First-principles data

Calculations on an atomically thin sheet of BiSbS3 (P2_1/m, #11) (layer number N = 1) with HSE06@PBE yield an E_vac − E_VBM of 6.3 eV.
Calculations on the (111) surface of cubic Ag2O (Pn-3m) (10.9 Å film) with PBE+D3(BJ) yield an E_vac − E_VBM of 5.0 eV.
Calculations on the (11-20) surface of LaYO3 (P3m1) (3.8 Å film) with DFT-LDA yield an E_vac − E_VBM of 4.6 eV.
Calculations on a (100) slab of ferroelectric orthorhombic hafnium oxide (t_film = 10.5 Å) with PW91 yield an E_vac − E_VBM of 7.0 eV.
Calculations on a sheet of GeSb2Te4 (R3m) (1 layer) with HSE03 (remark: doubtful) yield an E_vac − E_VBM of 4.7 eV.
With DFT (PBE), we obtain for a sheet of ZrSSe (P-3m1) (2 layers) an E_vac − E_VBM of 6.4 eV.
Calculations on an atomically thin sheet of ordered W0.75Mo0.25S1.75Te0.25 (Cm, #8) (2 ML) with PBE+D3(BJ) (remark: doubtful) yield an E_vac − E_VBM of 4.6 eV.
Calculations on a (010) slab of BaSnS2 (P2_1/c, #14) (t_film = 6.0 Å) with DFT (PBE) yield an E_vac − E_VBM of 3.9 eV.
With DFT-LDA, we obtain for a (010) slab of TaNSe (P2_1/c, #14) (t_film = 5.7 Å) an E_vac − E_VBM of 6.2 eV.
With DFT (PBEsol), we obtain for the (100) surface of NaLiGa2Te4 (I-4) (16.9 Å film) an E_vac − E_VBM of 5.4 eV.
With LAK, we obtain for a (11-20) slab of bismuth antimonide (R3m, #160) (t_film = 4.5 Å) an E_vac − E_VBM of 4.4 eV.
With DFT (PBE), we obtain for a (110) slab of zinc blende ZnS (F-43m, #216) (t_film = 15.4 Å) an E_vac − E_VBM of 6.1 eV. When it is measured, the ionisation energy is 7.5 eV ((110) face, photoemission).
Calculations on a (11-20) slab of ordered YSc0.5In0.5N2 (R-3m, #166) (t_film = 6.7 Å) with DFT (PBE) yield an E_vac − E_VBM of 3.5 eV.
Calculations on an atomically thin sheet of α-germanium monosulfide (layer number N = 1) with DFT-LDA yield an E_vac − E_VBM of 5.2 eV. Experiment gives GeS (orthorhombic (GeS-type, Pnma)) an ionisation energy of 5.7 eV (photoemission).
Calculations on a (10-10) slab of Sc2GaN3 (P-3m1, #164) (t_film = 5.5 Å) with DFT (PBEsol) yield an E_vac − E_VBM of 5.4 eV.
With r2SCAN+rVV10, we obtain for an atomically thin sheet of orthorhombic tin selenide (Pnma, #62) (2 ML) an E_vac − E_VBM of 4.6 eV. In experiments on SnSe (orthorhombic (GeS-type, Pnma)), the ionisation energy is 4.92 eV ((100) face, XPS secondary cut-off).